Q: What does PBE+U give for monoclinic Cr3Li4NiO8 [C2/m]?
A: The volume is 9.1 Å³/atom.

As measured, unstrained CoMo2S4 (C2/m) has a volume of 15.82 Å³/atom (diffraction).
Task: estimate the GFN1-xTB (tight binding) result for monoclinic CoMo2S4 [C2/m] (+1.5% biaxial strain in the (001) plane).
Answer: volume 16.3 Å³/atom

Q: What does SevenNet-0 (machine-learned potential) give for rhombohedral BiNa6P [R-3m] (+2.4% biaxial strain in the (0001) plane)?
A: The volume is 26.3 Å³/atom.

Task: estimate the DFT-PBEsol result for tetragonal ordered Sc0.75In0.25N [P4/mmm] (-1% uniaxial strain along [100]).
Answer: volume 11.5 Å³/atom

Task: estimate the DFT-r2SCAN result for GeSi3C4 [P3m1].
Answer: volume 10.7 Å³/atom

Task: estimate the DFT (LDA) result for cubic AlOs2V [Fm-3m].
Answer: volume 13.2 Å³/atom

Task: estimate the PET-MAD-S 1.6 (machine-learned potential) result for rhombohedral C2MoV [R-3m] (at 9 GPa).
Answer: volume 9.4 Å³/atom

Q: What does PET-MAD-S 1.6 (machine-learned potential) give for TiNbGe2Si2 [C2] (-0.8% biaxial strain in the (100) plane)?
A: The volume is 14.9 Å³/atom.

Q: What does PET-MAD-S 1.6 (machine-learned potential) give for monoclinic C3HfTaV [C2/c]?
A: The volume is 10.8 Å³/atom.

Task: estimate the PET-OMat-S+D3(BJ) (machine-learned potential) result for monoclinic Al3As6Ga2In [Pm].
Answer: volume 23.7 Å³/atom

Task: estimate the PW91 result for hexagonal CHfTaW [P-6m2].
Answer: volume 15.4 Å³/atom

Task: estimate the SevenNet-0 (machine-learned potential) result for tetragonal AuBi3 [P4/mmm].
Answer: volume 32.2 Å³/atom

Q: What does TPSS give for cubic AgGaMgPt [F-43m] (at 8 GPa)?
A: The volume is 15.3 Å³/atom.

Q: What does DFT-PBE give for monoclinic HfSi8Ta2Ti [Pm]?
A: The volume is 15.2 Å³/atom.

As measured, unstrained MgO (Fm-3m) has a volume of 9.44 Å³/atom (diffraction).
Task: estimate the DFT-r2SCAN result for B1 MgO (-0.8% uniaxial strain along [111]).
Answer: volume 9.2 Å³/atom

Q: What does DFT-PBE give for orthorhombic InMg14Zn [Amm2]?
A: The volume is 22.3 Å³/atom.

Task: estimate the DFT-PBEsol result for rhombohedral B6Mo2Ti [R-3m].
Answer: volume 8.5 Å³/atom

Task: estimate the RPBE result for rhombohedral CdHgSeTe [R3m] (at 1 GPa).
Answer: volume 33.7 Å³/atom

As measured, N4Si3 (P63/m) has a volume of 10.39 Å³/atom (150 K, diffraction).
Task: estimate the GFN1-xTB (tight binding) result for gamma-N4Si3 [Fd-3m].
Answer: volume 9.0 Å³/atom

Q: What does rigid-ion Morse (force field) give for rhombohedral MgO6Sn2Zn [R3] (at 4 GPa)?
A: The volume is 11.1 Å³/atom.

Task: estimate the DFT-PBE result for rhombohedral Cu2NbO6Ta [R3].
Answer: volume 11.3 Å³/atom

Q: What does DFT-PBE give for SrPb2Zr3O9 [Amm2]?
A: The volume is 15.0 Å³/atom.

Task: estimate the Stillinger-Weber (force field) result for trigonal ordered HgSe0.5Te0.5 [P3m1].
Answer: volume 30.8 Å³/atom

In the lab, unstrained BeO (P63mc) shows a volume of 6.90 Å³/atom (diffraction).
Task: estimate the DFT-PBE result for zinc-blende BeO (+1.6% biaxial strain in the (111) plane).
Answer: volume 7.2 Å³/atom

Task: estimate the DFT-PBEsol result for LiCuO2 [C2/m] (at 5 GPa).
Answer: volume 8.8 Å³/atom

In experiments on CSi (R3m), the volume is 10.35 Å³/atom (diffraction).
Task: estimate the GFN1-xTB (tight binding) result for hexagonal CSi [P-6m2].
Answer: volume 9.8 Å³/atom

Task: estimate the DFT-PBEsol result for trigonal Cd2MgS4Zn [P3m1].
Answer: volume 22.8 Å³/atom

Q: What does PET-OMAD-S+D3(BJ) (machine-learned potential) give for hexagonal ordered W0.5Mo0.5S2 [P-6m2] (+1% uniaxial strain along [0001])?
A: The volume is 16.5 Å³/atom.

Q: What does MACE-MPA-0 (machine-learned potential) give for tetragonal FeO3Sc [P4mm] (remark: not the ground state)?
A: The volume is 12.8 Å³/atom.

Task: estimate the rigid-ion Morse (force field) result for orthorhombic O4SiTi [Cmmm] (at 5 GPa).
Answer: volume 9.2 Å³/atom

Q: What does optB88-vdW give for rhombohedral AsGa2N [R3m]?
A: The volume is 17.4 Å³/atom.

Task: estimate the DFT-PBEsol result for monoclinic CoMnSb4 [P2/m] (-2% uniaxial strain along [100]).
Answer: volume 20.2 Å³/atom